Simulation summary

[RS-DDH] Rb2KTlCl4 in P2/m: theoretical lowest direct band-gap energy E_dir = 6.677 eV
[PBE0] Sr₂AgAs in Fm3̄m, using the Ba₂AgAs cell parameters: theoretical lowest direct band-gap energy E_dir = 0.771 eV
[DFT-HSE06] Hf₂N₂Se in P6₃/mmc, under biaxial strain of -0.75% in the (0001) plane: theoretical lowest direct band-gap energy E_dir = 2.903 eV, strain energy per atom = 1.968 meV atom⁻¹, half-trace of the in-plane stress tensor (compression negative) = -2.852 GPa
[HISS] magnesium aluminate in Cmcm: theoretical lowest direct band-gap energy E_dir = 8.491 eV
[GW (G0W0@r2SCAN)] ordered In₀.₇₅Al₀.₂₅N in R3m: theoretical lowest direct band-gap energy E_dir = 0.715 eV
[DFT-HSE06] ilmenite-type zinc metastannate in R3̄, +3% (0001) biaxial strain, out-of-plane dimension fixed: theoretical lowest direct band-gap energy E_dir = 3.046 eV; vs observed: unstrained ZnSnO3 (R-3): band gap 3.7 eV (powder, optical absorption)
[M06-SX] MgCdSSe in P3m1: theoretical lowest direct band-gap energy E_dir = 2.328 eV
[DFT-r2SCAN] Ba₆SeSTe₄ in C2/m: theoretical lowest direct band-gap energy E_dir = 2.162 eV
[DFT-r2SCAN] CsMgBeCl₅ in P1: theoretical lowest direct band-gap energy E_dir = 6.072 eV
[r2SCAN+rVV10] trigonal selenium in P3₁21, uniaxially strained by +3% along [0001], zero transverse strain: theoretical lowest direct band-gap energy E_dir = 0.916 eV; vs observed: unstrained Se (P3221): smallest direct gap 1.95 eV (at an unstated temperature)
[B1WC] Ga₂S₂Te in Cc, +3% [100] uniaxial strain: theoretical lowest direct band-gap energy E_dir = 2.676 eV
[M06-SX] GaBP₂ in P3m1, uniaxially strained by +2% along [11̄00], zero transverse strain: theoretical lowest direct band-gap energy E_dir = 1.694 eV
[DFT-HSE06] scandium(III) selenide in Pnma, under biaxial strain of +4.5% in the (001) plane: theoretical lowest direct band-gap energy E_dir = 1.002 eV, strain energy per atom = 33.11 meV atom⁻¹, half-trace of the in-plane stress tensor (compression negative) = 5.000 GPa; vs observed: unstrained Sc2Se3 (Fddd): band gap 2.13 eV
[CAM-B3LYP] TlNbO3 in P4mm: theoretical lowest direct band-gap energy E_dir = 6.415 eV
[DFT-r2SCAN] 8H-SiC in P63mc, +1.5% uniaxial strain along [1-100]: theoretical lowest direct band-gap energy E_dir = 3.214 eV; vs observed: unstrained SiC (3C, F-43m): smallest direct gap 5.8 eV (X5v-X1c critical point transition, assigned with band calculation, reflectivity)
[AM05] CdZn3Se4 in Amm2: theoretical lowest direct band-gap energy E_dir = 1.081 eV; vs observed: CdZn3Se4 (alloy, F-43m): band gap 2.46 eV (film, 15 K, photoluminescence)